WTa2CN2 (space group Amm2)
functional: PET-MAD-S 1.6 (machine-learned potential)
volume per atom: 11.4 Å^3/atom

Cu2SrO2 (space group I41/amd)
functional: rigid-ion Morse (force field)
remark: doubtful: it relaxed to a cell whose proportions differ from the given one's by over 8%
volume per atom: 13.7 Å^3/atom

MgGeN2 (space group P3m1), -0.5% equibiaxial strain in (0001)
functional: PBE+D3(BJ)
volume per atom: 12.0 Å^3/atom

CsCl-type FeV
functional: revPBE
volume per atom: 12.3 Å^3/atom
experimental value: volume = 12.32 Å³/atom (diffraction)

EuCaSr8Si6 (space group I4/m)
functional: PBE+U
volume per atom: 31.7 Å^3/atom

Sn3SeTe2 (space group P-3m1)
functional: CHGNet 0.3.0 (machine-learned potential)
volume per atom: 31.2 Å^3/atom

Ge3Si3N8 (space group Pm), at p = 2 GPa
functional: DFT-PBEsol
volume per atom: 11.3 Å^3/atom

Ti2NbHfSi4 (space group Pmm2)
functional: DFT-PBE
volume per atom: 15.7 Å^3/atom

Ga7P4As3 (space group R3)
functional: GFN1-xTB (tight binding)
volume per atom: 23.1 Å^3/atom

Sn2HgSeTe2 (space group P3m1)
functional: DFT-PBE
volume per atom: 30.2 Å^3/atom

Ti3ZrSi4 (space group Pm)
functional: PET-OMAD-S (machine-learned potential)
volume per atom: 15.3 Å^3/atom

ZnCdTe2 (space group Pmm2)
functional: bond-order (force field)
volume per atom: 30.6 Å^3/atom